DFT results

NbS [P-6m2]; DFT-r2SCAN; volume: 15.6 Å³/atom; vs expt.: volume 15.55 Å³/atom (diffraction)
HfNiSi [Pnma, orthorhombic]; DFT-r2SCAN; mass per unit volume: 10.18 g cm⁻³; formation energy with respect to competing phases: -44 meV per atom; E_coh: 6.14 eV/atom; N(E_F): 0.12 per eV per atom